Calculated properties

Compound & Symmetry & Case & Theory & Remark & Result & experiment \\
\hline
Ta$_{4}$CuNi$_{2}$ & Cmmm, #65 & - & SevenNet-l3i5 (machine-learned potential) & - & Hill-averaged shear modulus G$_{H}$ 62.48 GPa; E$_{Hill}$ 171.1 GPa; maximum zone-centre phonon frequency ω$_{max}$ of the modelled cell 312.1 cm^-1; alloy formation enthalpy from the P6/mmm parent compounds Ta$_{4}$Cu$_{3}$ and Ta$_{4}$Ni$_{3}$ -10.05 meV/atom; Hill-averaged Poisson ratio 0.369; longitudinal sound velocity v$_{l}$ (polycrystalline) 4.585 km/s & - \\
YBiS$_{2}$Se & P2/m, #10 & - & HSE06+D3(BJ) & - & V/N 25.5 Å³/atom & - \\
Pt$_{7}$Sn & Fm-3m, #225 & - & LAK & - & near-Fermi-level density of states (DOS, window half-width ≈ 0.2 eV) 1.135 states/eV per atom & - \\
W2AuPd3 & Pmm2 & - & LDA & - & near-Fermi-level density of states (DOS, window half-width ≈ 0.2 eV) 0.533 states/eV per atom & - \\
CaWS$_{4}$ & I4$_{1}$/a, #88 & - & MACE-MPA-0 (machine-learned potential) & - & V/N 24.4 Å³/atom & - \\
Ta$_{2}$W$_{4}$Mo & R-3m, #166 & +1.6% uniaxial strain along [0001], other dimensions held & HSE06 & - & near-Fermi-level density of states (DOS, window half-width ≈ 0.2 eV) 0.280 states/eV per atom; strain energy 5.237 meV/atom; uniaxial stress (+ tensile, − compressive) 6.055 GPa & - \\
Rb$_{3}$LaCl$_{6}$ & C2/m, #12 & - & PBEsol+SOC & - & calculated minimum direct band gap 4.583 eV & - \\
MgZnS$_{2}$ & I-42d, #122 & at 4 GPa & r²SCAN+D3(BJ) & - & average ε$_{∞}$ 4.531; polarization-averaged long-wavelength refractive index 2.129; Δn (n$_{e}$ − n$_{o}$) 0.015 & - \\
Y$_{2}$AsN & P4/mmm, #123 & - & MACE-MPA-0 (machine-learned potential) & - & V/N 20.1 Å³/atom & - \\
GaSF & R3m, #160 & at 6 GPa & HSE06+D3 & without LO-TO splitting & ω$_{max}$(Γ) 648 cm^-1 & - \\
Hg3NCl3 & Pm & - & HISS+SOC & - & calculated band-gap energy 2.32 eV & - \\
MgCdHgSe3 & Cm & - & PBEsol & doubtful & static relative permittivity 13.2 & - \\
Ba$_{2}$RuTaO$_{6}$ & Fm-3m, #225 & - & r²SCAN+rVV10 & - & calculated band-gap energy 0.00 eV & - \\
Ba$_{4}$SnSiTe$_{8}$ & Pm, #6 & - & r²SCAN+rVV10 & - & formation energy -1.27 eV/atom & - \\
lanthanum sulfide chloride (LaSCl) & Pnma, #62 & - & r2SCAN & - & ρ$_{calc}$ 4.748 g/cc; average nearest-neighbor distance ⟨d$_{NN}$⟩ 2.907 Å; unit-cell edge length a 7.450 Å; unit-cell edge length b 4.304 Å; c-axis lattice parameter 9.006 Å; S-site bond length averaged over the 13 nearest neighbours 3.395 Å & LaSCl (orthorhombic, α-CeSI type, Pbca): density = 4.16 g/cm³ (X-ray density, X-ray powder diffraction) \\
LiCu$_{2}$BiS$_{4}$ & I-42m, #121 & +0.75% biaxial strain in the (001) plane & r2SCAN & - & lattice strain Δd/d$_{0}$ of the (001) planes -0.957 % & - \\
MgZn$_{3}$Hg$_{2}$S$_{5}$Se & Cm, #8 & - & PET-MAD-S 1.6 (machine-learned potential) & - & lowest zone-center optical phonon frequency (negative if imaginary) 14.70 cm^-1 & - \\
Zr3As & Pm-3n & - & PET-OMat-S (machine-learned potential) & - & B$_{0}$ 100 GPa & - \\
KAg$_{2}$AlF$_{6}$ & Fm-3m, #225 & - & PET-MAD-S 1.6 (machine-learned potential) & - & lowest zone-center optical phonon frequency (negative if imaginary) -159.8 cm^-1 & - \\
Ca$_{4}$ZnCuO$_{6}$ & C2/m, #12 & - & HSE06 & - & total magnetic moment per atom 0.08 Bohr magnetons per atom & - \\
cadmium telluride (CdTe) & - & +4.5% uniaxial strain along [110], other dimensions held & PBEsol+D3(BJ) & - & strain energy 13.38 meV/atom; uniaxial stress (+ tensile, − compressive) 2.861 GPa & - \\
BaHBrCl & Pm, #6 & at 1 GPa & PBEsol & - & V/N 25.1 Å³/atom & - \\
La$_{2}$Y$_{2}$O$_{4}$TeSe & Amm2, #38 & -2% biaxial strain in the (001) plane & r2SCAN & - & maximum first-shell bond length around yttrium 2.228 Å; lattice strain Δd/d$_{0}$ of the (001) planes 1.256 % & - \\
YSc$_{2}$AlO$_{6}$ & R3, #146 & - & MACE-MPA-0 (machine-learned potential) & - & B$_{0}$ 127 GPa & - \\
RbSrAs & P4/nmm, #129 & - & r2SCAN & - & conduction-band effective mass 0.25 mₑ & - \\
SnPb$_{3}$ & Pm-3m, #221 & - & PET-OMAD-S (machine-learned potential) & - & B$_{0}$ 43 GPa & - \\
chalcopyrite zinc silicon phosphide & I-42d, #122 & -1% uniaxial strain along [110] & HSE06 & - & calculated band-gap energy 2.08 eV & unstrained ZnSiP2 (I-42d): band gap = 2.07 eV (experimental pseudodirect gap quoted from Landolt-Börnstein) \\
SrCaZrPbO6 & R3, no. 146 & +0.8% uniaxial strain along [1-100] & r²SCAN+rVV10 & - & V/N 13.9 Å³/atom & - \\
PbMoF6 & R-3 & - & BEEF-vdW & doubtful: it includes the strain energy of another functional's geometry & formation energy -2.53 eV/atom & - \\
Na$_{4}$H$_{4}$TeS$_{3}$ & P1, #1 & - & optB86b-vdW & doubtful: it includes the strain energy of another functional's geometry & formation energy -0.55 eV/atom & - \\
Ba2CdB2O6 & C2/m & +3% uniaxial strain along [010], other dimensions held & r2SCAN & without LO-TO splitting & ω$_{max}$(Γ) 1212 cm^-1 & - \\
KZrF$_{5}$ & Immm, #71 & - & r2SCAN & without LO-TO splitting & ω$_{max}$(Γ) 598 cm^-1 & - \\